formula; space group; system; method; remark; result; experimental value
ordered W0.5Mo0.5Ni2; C2/m, #12; -; PET-OMat-S (machine-learned potential); -; atomic volume 12 Å³ per atom; -
MoAsF; R3m; sheet, 2 layers; PBE+D3(BJ); -; cleavage energy 0.5 J/m2; -
Ca2 Cr1 O8 W1; I-4m2, #119; -; HSE03; -; calculated band gap 3.9 eV; -
β-trilithium phosphate; Pmn21, #31; point defect As(P), substituted fraction x = 1/4; HSE06@PBE; -; "calculated largest gap near E_F 6.835 eV; calculated energy gap between occupied and unoccupied states 6.835 eV"; undoped Li3PO4 (Pnma): optical gap 8.37 eV (single crystal, 78 K, optical absorption edge at K = 100 cm-1)
Ag4 K1 Na1 S3; Cm, #8; -; rSCAN; doubtful: it includes the strain energy of another functional's geometry; excess enthalpy over a mechanical mixture of C2/m K2Ag4S3 and C2/m Na2Ag4S3 10.16 meV per atom; -
ordered Zr0.5Ti0.5Si; Pmc21, #26; -; PET-OMat-S (machine-learned potential); -; atomic volume 16 Å³ per atom; -
L12 Co3Al(111); -; thickness t = 8.1 Å; PBE; doubtful: it includes the strain energy of another functional's geometry; γ_surf 1.7 J/m2; -
Re1 S2 Te2 W1; Pm, #6; 2D slab, number of layers: 2; r2SCAN+rVV10; doubtful; workfunction 3.9 eV; -
CdO; Fm-3m; (001) surface, 7.1 Å film; PBE; -; electronic DOS in a window of about ±0.2 eV centered on the Fermi energy 0.059 states/eV per atom; -
Co1 Ir1 Ni2 Si4; P21/m, #11; -; PET-OMat-S (machine-learned potential); -; compression modulus 176 GPa; -
C1 Ge1 Si1 Sn1; Pm, #6; point defect Si(i) (q = 0), 24-atom host supercell, chemical potentials taken from the elemental phases; r2SCAN+SOC; doubtful: it includes the strain energy of another functional's geometry; defect formation energy 4.4 eV; -
rock-salt scandium monocarbide(001); -; thickness t = 13.9 Å; r2SCAN; -; electronic DOS in a window of about ±0.2 eV centered on the Fermi energy 0.757 states/eV per atom; -
2H-GaCuO2; P63/mmc; (10-10) surface, 10.5 Å film; HSE06+D3(BJ); -; electron affinity 3.9 eV; -
1T-hafnium disulphide; -; 2D slab, 1-layer-thick film; LAK; doubtful: it includes the strain energy of another functional's geometry; ΔH_f -1.8 eV per atom; -
Sb2SSeTe; -; neutral Te vacancy (3-fold site) in a sheet, 20-atom cell, from the pure elements; MACE-MPA-0 (machine-learned potential); -; defect formation energy 0.9 eV; -
diplatinum silicide (Pt2Si); I4/mmm, #139; -; PBE; -; electronic DOS in a window of about ±0.4 eV centered on the Fermi energy 0.269 states/eV per atom; -